First-principles data

HgBe$_{3}$S$_{2}$Se$_{2}$ (space group Pmm2) by DFT-r2SCAN (remark: without LO-TO splitting) -> ω$_{max}$(Γ) 597 cm-1
ordered Zr$_{0.25}$Ti$_{0.75}$Ag (space group P4mm) by DFT-r2SCAN -> ΔE$_{f}$ -0.04 eV atom⁻¹
Zn$_{3}$AgCu$_{2}$ (space group P4/mmm) by PET-OMAD-S (machine-learned potential) -> minimum optical phonon frequency ω$_{min}$ at the Γ point (imaginary modes negative) 84.52 cm-1
RaTe$_{2}$ (space group C2/c) by DFT-r2SCAN -> crystal density 5.977 g/cm³, nearest-neighbor distance averaged over all atoms 3.091 Å, a 10.96 Å, unit-cell edge length b 5.424 Å, lattice parameter c 10.20 Å, β angle of the conventional unit cell 118.2 °
aluminum monotelluride (AlTe) (space group F$\bar{4}$3m) by PET-OMat-S (machine-learned potential) (remark: doubtful: it includes the strain energy of another functional's geometry) -> energy relative to the R3m phase 409.3 meV per atom
B$_{3}$PAsSb (space group P3m1), uniaxial [0001] strain of +0.8% by DFT-PBEsol -> theoretical bandgap 0.38 eV
NbW$_{4}$Mo (space group C2/m), +3% [010] uniaxial strain, lateral dimensions fixed by WC -> theoretical bandgap 0.00 eV
chalcopyrite ZGP by DFT-HSE06 (remark: without LO-TO splitting) -> ω$_{max}$(Γ) 402 cm-1 [lab value: highest zone-centre phonon = 399 cm⁻¹ (optical phonon spectroscopy)]
ordered Hf$_{0.5}$Zr$_{0.5}$Mo (space group P4/mmm) by HISS+SOC -> D(E) averaged from about 0.2 eV below to about 0.2 eV above E$_{F}$ 1.186 states/eV per atom, mean Fermi speed 4.682 10⁵ m/s
InGaAl2P4 (space group P-4m2) by DFT-PBEsol -> ΔE$_{f}$ -0.42 eV atom⁻¹
ZnCN2 (space group I-42d), -0.5% uniaxial strain along [110] by DFT-r2SCAN -> minimum optical phonon frequency ω$_{min}$ at the Γ point (imaginary modes negative) 57.14 cm-1, one-third of the trace of the high-frequency dielectric tensor 3.474, direction-averaged n(0) 1.864
chalcopyrite zinc silicon arsenide by PBEsol on HSE06 bands+SOC (remark: doubtful) -> isotropically averaged hole mobility (T = 300 K) 667.6 cm²/Vs, basal-plane hole mobility at 300 K 547.1 cm²/Vs, μ$_{h}$ along c at 300 K 908.8 cm²/Vs [lab value: hole mobility = 50 cm²/(V s) (chalcopyrite, 298 K), hole mobility = 50 cm²/(V s) (chalcopyrite, 4e+14 carriers per cm³, 298 K, p-type, undoped)]
ordered Mg$_{0.8}$Zn$_{0.2}$S$_{0.4}$Se$_{0.6}$ (space group Imm2), biaxially strained by -1.5% in the (001) plane by r²SCAN+D4 -> volume per atom 23.6 Å³/atom
YRu$_{2}$GeSi (space group I4mm), biaxially strained by +3% in the (001) plane by DFT-PBEsol -> strain energy E$_{s}$ 25.04 meV per atom, average in-plane stress (σ$_{xx}$ + σ$_{yy}$)/2 (tensile > 0) 8.015 GPa
potassium monoxide (K$_{2}$O) (space group Pnma) by DFT-PBEsol -> polycrystalline transverse sound velocity 2.195 km/s, Debye temperature from elastic constants 269.9 K
BaCa2Ag (space group P4/mmm) by DFT-r2SCAN -> basal-plane resistivity scaling figure of merit (ρ$_{0λ}$) 19.48 10⁻¹⁶ Ω m², bulk resistivity × MFP, c direction 22.29 10⁻¹⁶ Ω m²
ordered Cd$_{0.8}$Hg$_{0.2}$S$_{0.2}$Te$_{0.8}$ (space group R3m) by N12 -> ΔE$_{f}$ -0.34 eV atom⁻¹
Zr$_{2}$TiSb (space group P4/mmm) by DFT-r2SCAN -> basal-plane resistivity scaling figure of merit (ρ$_{0λ}$) 11.72 10⁻¹⁶ Ω m², bulk resistivity × MFP, c direction 10.77 10⁻¹⁶ Ω m²
Ag$_{5}$In (space group R32) by r²SCAN+SOC -> volume per atom 17.9 Å³/atom
AgCu$_{2}$InS$_{4}$ (space group I$\bar{4}$2m) by DFT-PBEsol -> bulk modulus 80 GPa
Ba$_{2}$MgS$_{2}$Br$_{2}$ (space group I4/mmm) by DFT-HSE06 -> theoretical smallest direct gap 3.834 eV
CaGe4O9 (space group C2), -0.5% biaxial strain in the (010) plane by HSE06+BSE -> index of refraction at 589 nm (excitons included) 1.877
YNiSi (space group P4/nmm) by PET-OMat-S (machine-learned potential) -> C44 53.84 GPa, Voigt-Reuss-Hill Poisson ratio ν$_{VRH}$ 0.276, polycrystalline longitudinal elastic wave velocity v$_{l}$ 5.502 km/s, polycrystalline transverse sound velocity 3.062 km/s, Debye temperature from elastic constants 389.6 K
V$_{6}$Pd$_{2}$CuAu (space group Amm2) by SevenNet-0 (machine-learned potential) (remark: without LO-TO splitting) -> ω$_{max}$(Γ) 333 cm-1
HfAuNiCu (space group Pmmm) by DFT-PBEsol -> bulk modulus 164 GPa
Zr$_{3}$GeO$_{8}$ (space group I$\bar{4}$2m), under biaxial strain of +2% in the (110) plane, other dimensions fixed by DFT-PBEsol -> strain energy E$_{s}$ 12.13 meV per atom, average in-plane stress (σ$_{xx}$ + σ$_{yy}$)/2 (tensile > 0) 8.483 GPa
CaPb$_{2}$SnTe$_{4}$ (space group P2/m), uniaxial [001] strain of +2.4% by PET-OMat-S (machine-learned potential) -> volume per atom 34.5 Å³/atom
Pb5Se4Te (space group C2/m) by DFT (LDA) (remark: doubtful: the gap is so narrow that the bands may be crossed or inverted) -> theoretical bandgap 0.14 eV
ZnTe (space group P6422), +0.75% uniaxial strain along [0001] by DFT-HSE06 -> mean transverse strain ε$_{trans}$ -0.235 %
zirconium(IV) nitride (Zr$_{3}$N$_{4}$) (space group R$\bar{3}$m) by PET-OMat-S (machine-learned potential) -> ΔE$_{f}$ -1.58 eV atom⁻¹
TlInS (space group Cmcm), under biaxial strain of -2.4% in the (001) plane, other dimensions fixed by r²SCAN+SOC -> D(E) averaged from about 0.2 eV below to about 0.2 eV above E$_{F}$ 0.185 states/eV per atom
TaNiAl (space group P$\bar{6}$m2) by r²SCAN+rVV10 -> theoretical bandgap 0.00 eV